Q: What does PET-OMAD-S (machine-learned potential) give for HgAl2S4 [Fd-3m]?
A: The average volume per atom is 19.3 A^3/atom.
Experimentally, HgAl2S4 (I-4) has a volume of 22.07 Å³/atom (diffraction).

Task: estimate the EAM (force field) result for Ta [Im-3m, #229].
Answer: average volume per atom 18.0 A^3/atom
As measured, it has a volume of 18.06 Å³/atom (diffraction).

Task: estimate the PET-OMat-S (machine-learned potential) result for Nb (at 6 GPa).
Answer: average volume per atom 17.7 A^3/atom
Experimentally, Nb (Im-3m) at ambient pressure has a volume of 18.56 Å³/atom (diffraction).

Q: What does LDA give for B20 AlPt?
A: The average volume per atom is 14.2 A^3/atom.

Task: estimate the PBEsol result for TiMo3 [Pm-3n, #223].
Answer: average volume per atom 15.5 A^3/atom

Q: What does PBEsol give for BiSr2 [I4/mmm, #139]?
A: The average volume per atom is 38.0 A^3/atom.
Experiment gives it a volume of 36.98 Å³/atom (diffraction).

Q: What does MEAM (force field) give for Al3Pt2 [P-3m1, #164] (-3% biaxial strain in the (0001) plane)?
A: The average volume per atom is 15.7 A^3/atom.

Q: What does PBEsol give for CdAg [Pm-3m, #221]?
A: The average volume per atom is 18.1 A^3/atom.
In the lab, it shows a volume of 18.46 Å³/atom (diffraction).

Task: estimate the PBEsol result for zinc-blende BeS [F-43m, #216] (+1% uniaxial strain along [110]).
Answer: average volume per atom 14.2 A^3/atom

Task: estimate the PBEsol result for Sb2AlP3 [I-4m2, #119].
Answer: average volume per atom 24.8 A^3/atom

Q: What does PET-OMAD-S (machine-learned potential) give for Ga3NAs2 [I-4m2, #119]?
A: The average volume per atom is 18.3 A^3/atom.

Q: What does PBEsol give for YKS2 [R-3m, #166] (at 6 GPa)?
A: The average volume per atom is 22.6 A^3/atom.
In the lab, YKS2 (R-3m) at ambient pressure shows a volume of 25.54 Å³/atom (293 K, diffraction).

Task: estimate the PBEsol result for alpha-Zr2N2S (+1% biaxial strain in the (0001) plane).
Answer: average volume per atom 14.4 A^3/atom
Experiment gives unstrained Zr2N2S (P-3m1) a volume of 14.43 Å³/atom (diffraction).

Task: estimate the MACE-MPA-0 (machine-learned potential) result for Be [P63/mmc, #194] (+1.2% uniaxial strain along [0001]).
Answer: average volume per atom 7.8 A^3/atom
Experiment gives unstrained Be (P63/mmc) a volume of 8.11 Å³/atom (diffraction).

Q: What does MACE-MPA-0 (machine-learned potential) give for VNbCS [R3m]?
A: The average volume per atom is 12.8 A^3/atom.

Q: What does PBE give for AlBN2 [P-4m2, #115]?
A: The average volume per atom is 8.1 A^3/atom.

Q: What does r2SCAN give for Al2InNAs2 [I-4m2, #119] (+2% biaxial strain in the (001) plane)?
A: The average volume per atom is 19.4 A^3/atom.

Q: What does r2SCAN give for MgCdS2 [P3m1, #156]?
A: The average volume per atom is 24.0 A^3/atom.

Task: estimate the PET-OMAD-S (machine-learned potential) result for AlTaWTi [F-43m, #216].
Answer: average volume per atom 16.0 A^3/atom

Task: estimate the MACE-MPA-0 (machine-learned potential) result for Cu2AgIr [P4/mmm, #123].
Answer: average volume per atom 14.0 A^3/atom

Task: estimate the PBE result for In2S3 [R-3c].
Answer: average volume per atom 23.1 A^3/atom
Experiment gives In2S3 (R-3c) a volume of 21.83 Å³/atom (diffraction).

Q: What does PBEsol give for cristobalite-type BAsO4?
A: The average volume per atom is 11.6 A^3/atom.
Experiment gives BAsO4 (I-4) a volume of 11.26 Å³/atom (diffraction).

Q: What does PBEsol give for PdHf2 [I4/mmm, #139]?
A: The average volume per atom is 18.8 A^3/atom.
Experiment gives it a volume of 19.48 Å³/atom (diffraction).

Task: estimate the AM05 result for BiPtSe [P213, #198].
Answer: average volume per atom 22.8 A^3/atom

Task: estimate the PET-OMat-S (machine-learned potential) result for LiNa3Cl4 [Pm-3m, #221].
Answer: average volume per atom 21.8 A^3/atom

Task: estimate the GFN1-xTB (tight binding) result for β-Sn [I41/amd].
Answer: average volume per atom 22.2 A^3/atom
Experimentally, Sn (I41/amd) has a volume of 27.06 Å³/atom (298 K, diffraction).

Task: estimate the PBE result for tetragonal YC2.
Answer: average volume per atom 13.9 A^3/atom
Experiment gives it a volume of 13.95 Å³/atom (diffraction).

Task: estimate the WC result for rutile RuO2 (-0.5% uniaxial strain along [001]).
Answer: average volume per atom 10.4 A^3/atom
Measurements on unstrained RuO2 (P42/mnm) find a volume of 10.45 Å³/atom (diffraction).

Q: What does GFN1-xTB (tight binding) give for Ge3Si [P-4m2, #115] (-1.5% biaxial strain in the (001) plane)?
A: The average volume per atom is 23.4 A^3/atom.

Q: What does vdW-DF2 give for MoNb [P4/nmm, #129] (4 + 4 superlattice)?
A: The average volume per atom is 17.9 A^3/atom.

Task: estimate the PBEsol result for BeZn2Se3 [I-4m2].
Answer: average volume per atom 20.5 A^3/atom

Q: What does SevenNet-0 (machine-learned potential) give for InBN2 [P-4m2] (-1% biaxial strain in the (110) plane)?
A: The average volume per atom is 10.2 A^3/atom.